DFT results

Within PBEsol, SnSiO4 (space group Cmmm) (-1% biaxial strain in the (001) plane) is found to have a unit cell dimension a of 6.213 Å, a unit-cell parameter b of 6.373 Å, a unit-cell edge length c of 2.977 Å, a density of 5.940 g/cm^3, a mean NN distance of 1.831 Å and a smallest first-neighbour distance of silicon of 1.743 Å. Within PBEsol, Ag<sub>2</sub>PbSnS<sub>4</sub> (space group C2/m) (-1.6% uniaxial strain parallel to [100]) is found to have a unit cell dimension a of 12.28 Å, a unit-cell parameter b of 3.893 Å, a unit-cell edge length c of 6.845 Å, a density of 6.926 g/cm^3, a mean NN distance of 2.666 Å and a smallest first-neighbour distance of silver of 2.619 Å. A 2D sheet of PbFI was studied in PBE, where its unit cell dimension a equals 4.216 Å, its mean NN distance equals 2.855 Å, its z<sub>max</sub> − z<sub>min</sub> of the atomic positions equals 6.258 Å, its smallest first-neighbour distance of iodine equals 3.402 Å and its distance from iodine to the furthest atom in its first coordination sphere equals 3.773 Å. Within PBE, a sheet of MoSeTe is found to have a unit cell dimension a of 3.431 Å, a mean NN distance of 2.611 Å and a z<sub>max</sub> − z<sub>min</sub> of the atomic positions of 3.478 Å. Within r2SCAN, TiMoRu3Co3 (space group P4mm) is found to have a unit cell dimension a of 3.700 Å, a unit-cell edge length c of 7.411 Å, a density of 10.21 g/cm^3, a mean NN distance of 2.555 Å, a smallest first-neighbour distance of cobalt of 2.510 Å and a distance from cobalt to the furthest atom in its first coordination sphere of 2.617 Å. BaCaTi2O6 (space group P4/mmm) (-0.5% uniaxial strain along [110]) was studied in r2SCAN, where its unit cell dimension a equals 3.923 Å, its unit-cell edge length c equals 7.857 Å, its density equals 5.069 g/cm^3, its mean NN distance equals 2.104 Å, its smallest first-neighbour distance of barium equals 2.766 Å and its distance from barium to the furthest atom in its first coordination sphere equals 2.853 Å. Within PBEsol, MnFe2Co4Ni5 (space group Pmmm) is found to have a unit cell dimension a of 3.494 Å, a unit-cell parameter b of 3.496 Å, a unit-cell edge length c of 10.38 Å, a density of 9.117 g/cm^3, a mean NN distance of 2.450 Å and a smallest first-neighbour distance of nickel of 2.444 Å. In2GaAlO6 (space group Cm) (-2% biaxial strain in the (001) plane) was studied in PBEsol, where its unit cell dimension a equals 12.02 Å, its unit-cell parameter b equals 3.136 Å, its unit-cell edge length c equals 6.010 Å, its density equals 6.223 g/cm^3, its mean NN distance equals 1.909 Å and its smallest first-neighbour distance of indium equals 2.021 Å. Ruddlesden-Popper Sr<sub>2</sub>MnO<sub>4</sub> was studied in LDA, where its unit cell dimension a equals 3.710 Å, its unit-cell edge length c equals 12.34 Å, its density equals 5.755 g/cm^3, its mean NN distance equals 2.047 Å, its smallest first-neighbour distance of oxygen equals 1.855 Å and its distance from oxygen to the furthest atom in its first coordination sphere equals 1.929 Å. As measured, it has a = 3.787, c = 12.496 Å (β, K2NiF4 type). Within r2SCAN, GaAl<sub>3</sub>Sb<sub>2</sub>As<sub>2</sub> (space group Pm) (+2% uniaxial strain parallel to [010]) is found to have a unit cell dimension a of 6.860 Å, a unit-cell parameter b of 4.263 Å, a unit-cell edge length c of 7.182 Å, a density of 4.301 g/cm^3, a mean NN distance of 2.525 Å and a smallest first-neighbour distance of arsenic of 2.463 Å. VSnTe<sub>4</sub> (space group P3m1) (ferromagnetic) was studied in PBE+D3(BJ), where its unit cell dimension a equals 3.940 Å, its unit-cell edge length c equals 12.35 Å, its density equals 6.804 g/cm^3 and its mean NN distance equals 2.832 Å. Pt<sub>2</sub>TaSi (space group Pmc2<sub>1</sub>) (+1.5% uniaxial strain parallel to [001]) was studied in PBE, where its unit cell dimension a equals 4.512 Å, its unit-cell parameter b equals 5.013 Å, its unit-cell edge length c equals 5.691 Å, its density equals 15.46 g/cm^3, its mean NN distance equals 2.524 Å and its smallest first-neighbour distance of platinum equals 2.456 Å. Ge<sub>9</sub>Si (space group R3m) (-3.6% biaxial strain parallel to (0001)) was studied in PBEsol, where its unit cell dimension a equals 3.851 Å, its unit-cell edge length c equals 49.58 Å, its density equals 5.333 g/cm^3, its mean NN distance equals 2.388 Å, its smallest first-neighbour distance of silicon equals 2.370 Å and its distance from silicon to the furthest atom in its first coordination sphere equals 2.391 Å. MgCu<sub>2</sub> (space group Fd-3m) was studied in PBEsol, where its unit cell dimension a equals 6.942 Å, its density equals 6.013 g/cm^3, its mean NN distance equals 2.595 Å, its smallest first-neighbour distance of copper equals 2.454 Å and its distance from copper to the furthest atom in its first coordination sphere equals 2.454 Å. In experiments on it, a = 7.05 Å (cubic Laves, MgCu2 type) and the density is 5.76 g/cm³ (single crystal, 298 K). Within rev-vdW-DF2, Pb<sub>2</sub>InVO<sub>6</sub> (space group Pmm2) is found to have a unit cell dimension a of 3.785 Å, a unit-cell parameter b of 7.612 Å, a unit-cell edge length c of 5.106 Å, a density of 7.632 g/cm^3, a mean NN distance of 1.979 Å and a smallest first-neighbour distance of oxygen of 1.657 Å. Within PBE, Mn<sub>3</sub>Sn<sub>2</sub>Ge<sub>3</sub>As<sub>6</sub> (space group I-4) is found to have a unit cell dimension a of 10.55 Å and a unit-cell edge length c of 10.67 Å. hexagonal lanthanum oxide (-0.75% uniaxial strain parallel to [1-100]) was studied in PBEsol, where its unit cell dimension a equals 3.887 Å, its unit-cell edge length c equals 6.048 Å, its density equals 6.795 g/cm^3, its mean NN distance equals 2.409 Å, its smallest first-neighbour distance of oxygen equals 2.345 Å and its distance from oxygen to the furthest atom in its first coordination sphere equals 2.711 Å. In the lab, unstrained La2O3 (P-3m1) shows a density of 6.51 g/cm³ (theoretical full density). In the lab, unstrained La2O3 (hexagonal, P-3m1) shows a = 3.945, c = 6.151 Å. Within PBE+U, Na4AuNiO5 (space group Cmcm) is found to have a unit cell dimension a of 9.633 Å, a unit-cell parameter b of 5.827 Å and a unit-cell edge length c of 10.56 Å. Within PBEsol, layered perovskite Li<sub>2</sub>La<sub>2</sub>Ti<sub>3</sub>O<sub>10</sub> (P = 4 GPa) is found to have a unit cell dimension a of 3.823 Å, a unit-cell edge length c of 25.55 Å, a density of 5.293 g/cm^3 and a mean NN distance of 1.961 Å. Measurements on Li2La2Ti3O10 (I4/mmm) at ambient pressure find a = 3.83, c = 26.56 Å (powder X-ray diffraction). Within PBEsol, In<sub>2</sub>GaPAs<sub>2</sub> (space group P-4m2) (-1% biaxial strain parallel to (001)) is found to have a unit cell dimension a of 4.103 Å, a unit-cell edge length c of 17.88 Å, a density of 5.297 g/cm^3, a mean NN distance of 2.506 Å, a smallest first-neighbour distance of gallium of 2.413 Å and a distance from gallium to the furthest atom in its first coordination sphere of 2.467 Å. Within PBE, Ni<sub>2</sub>SiGe (space group Pmc2<sub>1</sub>) is found to have a unit cell dimension a of 3.405 Å, a unit-cell parameter b of 5.755 Å, a unit-cell edge length c of 5.300 Å, a density of 6.974 g/cm^3 and a mean NN distance of 2.319 Å. Mo2Se3Te (space group P3m1) (-1% biaxial strain in the (0001) plane) was studied in PBE+D3(BJ), where its unit cell dimension a equals 3.298 Å, its unit-cell edge length c equals 13.02 Å, its density equals 7.536 g/cm^3, its mean NN distance equals 2.556 Å, its smallest first-neighbour distance of tellurium equals 2.700 Å and its distance from tellurium to the furthest atom in its first coordination sphere equals 2.700 Å. VGeSi (space group F222) was studied in PBE, where its unit cell dimension a equals 4.685 Å, its unit-cell parameter b equals 8.279 Å, its unit-cell edge length c equals 8.546 Å, its density equals 6.079 g/cm^3, its mean NN distance equals 2.523 Å and its smallest first-neighbour distance of germanium equals 2.514 Å. Within PBE+U, Rb<sub>3</sub>HoV<sub>2</sub>O<sub>8</sub> (space group P-3m1) is found to have a unit cell dimension a of 6.072 Å and a unit-cell edge length c of 8.009 Å.